First-principles data

PET-OMat-S (machine-learned potential) predicts that AlBN2 (space group Pmc2_1) has an average volume per atom of 8 Å3/atom. rigid-ion Morse (force field) predicts that silica (SiO2) (space group Ama2) (remark: doubtful) has an average volume per atom of 17 Å3/atom. As measured, SiO2 (P3121) has a volume of 12.62 Å³/atom (diffraction). PBEsol+SOC gives Cs2Na2HgAs2 (space group R-3m) a bulk elastic modulus of 15 GPa. DFT (PBEsol) predicts that In2SSe2 (space group Imm2) (remark: doubtful) has a static dielectric constant κ of 13. optB88-vdW gives MgSc2HfN4 (space group P2/m) (+2% uniaxial strain along [100]) a calculated Eg of 0.0 eV. hybrid DFT (HSE06) predicts that Cd2SrWO6 (space group C2/m) has a formation enthalpy of -1.9 eV/atom. hybrid DFT (HSE06) predicts that ZnGaAlSO3 (space group P1) has a calculated Eg of 3.7 eV. PET-OMAD-S (machine-learned potential) gives sulfur dioxide (SO2) (space group Ama2) an average volume per atom of 15 Å3/atom. Experiment gives SO2 (Aea2) a volume of 18.45 Å³/atom (143 K, diffraction). hybrid DFT (HSE06) gives Sr4SnTe5 (space group I4/mmm) (+1.5% uniaxial strain along [001], other dimensions held) a calculated direct gap Eg,dir of 1.210 eV. r2SCAN+rVV10 predicts that InGeTe (space group C2/m) has a cell parameter a of 7.257 Å, a unit-cell edge length b of 4.193 Å, a c lattice constant of 12.49 Å, a density ρ of 5.609 g/cm³, a mean NN distance of 2.657 Å and a mean nearest-neighbour (NN) distance of germanium for a coordination number of 4 of 2.557 Å. DFT (PBEsol) predicts that RuSi2 (space group P4/mmm) has an average volume per atom of 14 Å3/atom. DFT (PBEsol) predicts that Li2NbBiO6 (space group R-3) has an average volume per atom of 11 Å3/atom. MACE-MPA-0 (machine-learned potential) predicts that LiZnH3 (space group R-3c) has a formation enthalpy of -0.1 eV/atom. DFT (r2SCAN) gives MgLu3O (space group Pm-3m) an average volume per atom of 21 Å3/atom. DFT (PBEsol) predicts that Si6Sn2CGe3 (space group Fmm2) has a formation enthalpy of 0.3 eV/atom. hybrid DFT (HSE06) predicts that Ti4Cr (space group I4/m) (+1.5% biaxial strain in the (001) plane) has an average volume per atom of 16 Å3/atom. rVV10 gives ZrMoSe3Te (space group P3m1) (remark: without LO-TO splitting) a top zone-centre optical mode of 277 cm⁻¹. DFT (PBEsol) gives MgCuSi (space group P4/nmm) an average volume per atom of 16 Å3/atom. DFT (PBEsol) predicts that Ti4WC4 (space group I4/m) has a DOS near EF (about ±0.2 eV) of 0.429 states/eV per atom, a shear modulus (VRH average) of 157.9 GPa, a Young's modulus (Voigt–Reuss–Hill average) of 389.2 GPa, an elastic tensor component C11 of 514.4 GPa, an elastic tensor component C12 of 97.26 GPa and an elastic tensor component C13 of 129.0 GPa. DFT (PBEsol) predicts that ordered Cd0.5Zn0.5Se (space group P-4m2) (+1% biaxial strain in the (001) plane) has a minimum optical phonon frequency ω_min at the Γ point (imaginary modes negative) of 51.68 cm⁻¹. DFT (LDA) gives AgNi (space group Pm-3m) a DOS near EF (about ±0.2 eV) of 1.573 states/eV per atom, a mean carrier speed at the Fermi energy of 2.020 10⁵ m/s, a spin polarization near the Fermi level of -47.23 % and a maximum atom-resolved spin moment of 0.201 Bohr magnetons. MS0 predicts that BeCd2ZnTe4 (space group R3m) has a calculated direct gap Eg,dir of 1.312 eV. PET-OMAD-S (machine-learned potential) predicts that CsKScBiTe4 (space group P2/m) has an average volume per atom of 35 Å3/atom. DFT (r2SCAN) gives CaOs2Al3 (space group P4/mmm) an average volume per atom of 17 Å3/atom.